Formula & Space group & Method & Remark & Formation energy per atom [eV per atom] & experiment \\
\hline
NaCl-type ScP & - & r²SCAN & doubtful: it includes the strain energy of another functional's geometry & -1.72 & formation enthalpy = -343 kJ/mol, or -1.78 eV/atom (298 K, Knudsen effusion at 1767-2209 K) \\
Sc$_2$AlN$_3$ & I4/mmm & SevenNet-l3i5+D3(BJ) (machine-learned potential) & - & -1.76 & - \\
Heusler VFe$_2$Ga & - & LDA & - & -0.41 & - \\
NiAs-type TiAs & - & GGA-PBE & doubtful: it includes the strain energy of another functional's geometry & -0.90 & - \\
YP$_6$ & Pm-3m & r²SCAN & - & 0.97 & - \\
ScInAlN$_3$ & P3m1 & GGA-PBEsol & - & -1.01 & - \\
Ni$_3$Sc$_2$S$_2$ & R-3m & GGA-PBEsol & - & -0.85 & - \\
AgMo & Cmme & TPSS & doubtful: it includes the strain energy of another functional's geometry & 0.26 & - \\
chalcopyrite ZnGeP2 & I-42d & GGA-PBE & doubtful: it includes the strain energy of another functional's geometry & -0.23 & formation enthalpy = -96.7 kJ/mol, or -0.251 eV/atom \\
TiRuAl2 & F-43m & r2SCAN+SOC & - & -0.64 & - \\
CdTe & - & GGA-PBE & - & -0.46 & formation enthalpy = -102.5 kJ/mol (ZnS type, 298 K) \\
δ-HfN & - & PET-OMAD-S (machine-learned potential) & - & -1.94 & formation enthalpy = -88.2 kcal/mol, or -1.91 eV/atom (B1, 298 K) \\
MoTiN$_2$ & P-6m2 & LDA & - & -1.38 & - \\
delta-TiH$_2$ & Fm-3m & r²SCAN & - & -0.54 & formation enthalpy = -144 kJ/mol, or -0.497 eV/atom (cubic, 298 K) \\
NbIn & I4$_1$/amd & GGA-PBEsol & - & 0.07 & - \\
MoNbAlC & P-6m2 & GGA-PBEsol & - & -0.40 & - \\